Simulation summary

GGA-PBEsol run on MnZnTe2 (space group R-3m), +2.4% uniaxial strain along [0001], other dimensions held finished: net magnetic moment μ = 0.9 μB/atom
r²SCAN+rVV10 run on rhombohedral Ta3Sb2 (tantalum antimonide) (space group R-3m) finished: cell volume per atom = 21 Å³ per atom
PBE+D3(BJ) run on trigonal Lu2S2Se (space group P-3m1) (remark: without LO-TO splitting) finished: highest phonon wavenumber at q = 0 (without LO–TO splitting) = 293 1/cm
GGA-PBE run on Ga2AlPAs2 (space group P3m1), -1% biaxial strain in the (0001) plane finished: εzz (z normal to the (0001) plane) = 0.448 %
PET-OMat-S (machine-learned potential) run on orthorhombic ordered Hf0.25Ti0.75O2 (space group Cmmm), uniaxial strain ε = +1.5% along [010] finished: cell volume per atom = 11 Å³ per atom
GGA-PBE run on trigonal MgCdZnSe3 (magnesium cadmium zinc selenide) (space group P3m1) finished: heat of formation = -0.8 eV atom⁻¹
r²SCAN run on tungsten(IV) telluride, ultrathin sheet, both in-plane lattice constants changed by +3% finished: strain energy Es = 21.87 meV/atom, avg. in-plane σ2D (tension > 0) = 3.057 N/m
GGA-PBEsol run on trigonal gadolinium oxyselenide (space group P-3m1) finished: calculated VBM–CBM gap = 1.3 eV; vs experiment: band gap = 3.6 eV (powder)
GGA-PBEsol run on orthorhombic In2AlN3 (indium aluminum nitride) (space group Cmc21), uniaxial strain ε = -1% along [010] finished: strain energy Es = 0.919 meV/atom, uniaxial stress (tension positive) = -1.944 GPa
PBE0@PBE run on tetragonal NaLaSn2O6 (sodium lanthanum tin oxide) (space group P4/mmm) finished: calculated Eg^dir = 4.584 eV
MACE-MPA-0 (machine-learned potential) run on cubic antiperovskite Ca3NP finished: speed of sound (longitudinal, polycrystalline) = 7.191 km s⁻¹, polycrystalline transverse sound velocity = 4.316 km s⁻¹, elastic Debye temperature θD = 512.6 K
MACE-MPA-0 (machine-learned potential) run on tetragonal Cu2CoSiS4 (space group I-42m), pressure: 10 GPa finished: cell volume per atom = 16 Å³ per atom; vs experiment: Cu2CoSiS4 (I-42m) at ambient pressure: volume = 17.87 Å³/atom (diffraction)
GGA-PBE run on orthorhombic CoAsP (space group Pbca) finished: cell volume per atom = 14 Å³ per atom
rSCAN run on rhombohedral ordered Cd0.4Zn0.6S (space group R3m) finished: calculated Eg^dir = 1.950 eV
LDA run on trigonal HgCdSTe (space group P3m1), fixed HgZnSTe cell (remark: without LO-TO splitting) finished: highest phonon wavenumber at q = 0 (without LO–TO splitting) = 308 1/cm
HSE06@PBE run on orthorhombic SnGe2N4 (space group Imma), under biaxial strain of +2% in the (001) plane, other dimensions fixed finished: calculated Eg^dir = 1.399 eV
HSE run on hexagonal MoSeTe (space group P-6m2) finished: calculated VBM–CBM gap = 1.0 eV
GGA-PBE run on NbRu2Al (space group Fm-3m) finished: average DOS within approximately ±0.2 eV of the Fermi level = 0.071 states/eV per atom
GGA-PBEsol run on CaF2-type PtGa2 (remark: doubtful) finished: crystal density = 10.71 g/cm^3
HSE06@PBE run on InSbSTe2 (space group R3m) (remark: doubtful: the step to a band edge, which was taken from another method's bands, may not hold here) finished: calculated VBM–CBM gap = 0.5 eV
PET-OMat-S+D3(BJ) (machine-learned potential) run on monoclinic SnPtS4 (tin platinum sulfide) (space group C2/m) finished: B0 = 39 GPa
PET-OMat-S (machine-learned potential) run on triclinic Mg2Zn2S3Se (space group P1), P1 ordering, 67% unlike pairs finished: cell volume per atom = 23 Å³ per atom
r²SCAN run on γ-molybdenum monocarbide (space group P-6m2), pressure: 10 GPa finished: average DOS within approximately ±0.2 eV of the Fermi level = 0.189 states/eV per atom, mean carrier speed at the Fermi energy = 6.034 10⁵ m/s, enthalpy difference with respect to the NiAs-type structure = -189.5 meV/atom
GGA-PBEsol run on rhombohedral Ti3V2N5 (titanium vanadium nitride) (space group R-3m), uniaxial strain ε = +3% along [0001] finished: cell volume per atom = 9 Å³ per atom